We ran DFT-HSE06 on Tl2Te3 (thallium telluride) (C2/c, #15) (carriers: holes) and found that its minimum effective mass of holes over all directions at the HSE06 level is 0.26 mₑ, its largest principal hole effective mass (HSE06) is 0.81 mₑ, its assured HSE06 hole DOS effective mass is 0.79 mₑ, its hole Fermi surface complexity factor (HSE06) is 2.3, its assured p-type complexity factor at the HSE06 level is 2.3 and its minimum vertical separation between the two highest valence bands near the VBM (HSE06) is 0.26 eV.

When Mg16Hf7MoO32 (C2/m) is calculated with DFT-r2SCAN, the formation energy is -3.14 eV atom⁻¹.

When the Sc5As4S(105) surface (Immm, #71) is calculated with DFT-r2SCAN, the vacuum work function is 3.79 eV.

We ran DFT-r2SCAN on intermetallic Sr4AuCd3 (P4/mmm, #123) and found that its magnetic moment is 0.00 μB/atom.

When intermetallic Ag3Cd (I4/mmm, #139) is calculated with r2SCAN+rVV10, the elongation of the Wulff polyhedron is 1, the ECS flatness is 1.01, the area fraction of the dominant facet family in the Wulff shape is 44 %, the area-weighted mean surface energy from the Wulff construction is 1.20 J m⁻², the formation energy ΔEf for a 5 nm crystallite is 0.106 eV atom⁻¹ and the Wulff crystal sphericity is 0.96.

When intermetallic ZrCr2Al20 (Fd-3m, #227) is calculated with DFT-r2SCAN, the transport spin polarisation Pt (negative for minority spin) is -15 %, the minimum plasma energy ħω_p over all directions is 2.90 eV, the ħω_p (largest principal component) is 2.90 eV, the ρλ product is 23.6 10⁻¹⁶ Ω m², the minimum ρλ over the transport axes is 23.6 10⁻¹⁶ Ω m² and the resistivity × electron MFP, worst axis is 23.6 10⁻¹⁶ Ω m².

When Na2PbO2 (P-1) is calculated with DFT-HSE06, the calculated smallest valence-to-conduction band separation at the same k-point is 2.86 eV.

When Na2TeO3 (P21/c, #14) is calculated with DFT-HSE06, the calculated band gap is 4.54 eV.

We ran r2SCAN+rVV10 on Heusler Ni2MgSb and found that its mean atomic volume is 14.1 A^3/atom. As measured, it has a volume of 13.84 Å³/atom (diffraction).

We ran r2SCAN+rVV10 on AgRhTe4 (silver rhodium telluride) (P2/m, #10) and found that its ρ_calc is 7.62 g/cm³, its E_compound − E_competing phases is 29 meV per atom, its cohesive energy per atom is 3.41 eV atom⁻¹ and its density of states at the Fermi level is 0.33 per eV per atom.

We ran r2SCAN+rVV10 on TlNb12Te16 (Cm) and found that its modulus of elasticity in shear is 41 GPa and its Young's modulus of elasticity is 102 GPa.

We ran DFT-r2SCAN on the (01-18) facet of TaNb2C2 (tantalum niobium carbide) (R-3m, #166) and found that its surface energy is 2.39 J m⁻².

When KInTe2 (potassium indium telluride) (I4/mcm, #140) is calculated with r2SCAN+rVV10, the elongation of the Wulff polyhedron is 1.74, the ECS flatness is 1, the area fraction of the dominant facet family in the Wulff shape is 40 %, the area-weighted mean surface energy from the Wulff construction is 0.357 J m⁻², the formation energy ΔEf for a 5 nm crystallite is -0.784 eV atom⁻¹ and the Wulff crystal sphericity is 0.92.

We ran DFT-r2SCAN on Ga24Zn24PO24N23 (Cm, #8) and found that its mean atomic volume is 11.8 A^3/atom.

When the (110) facet of NiRhGe2 (nickel rhodium germanide) (Pmc21, #26) is calculated with the study of adsorption in HSE06+D4 (starting from r2SCAN's structures), the CO adsorption energy (HSE06+D4) is -1.51 eV.

We ran r2SCAN+rVV10 on an interstitial silver atom (Ag(i)) in SmCsSiS4 (P212121, #19) (remark: 4f moments left out) and found that its ΔV_rel(Ag_i) is 9.5 Å³ and its ΔM_tot of the cell on adding one Ag atom is 0.00 Bohr magnetons.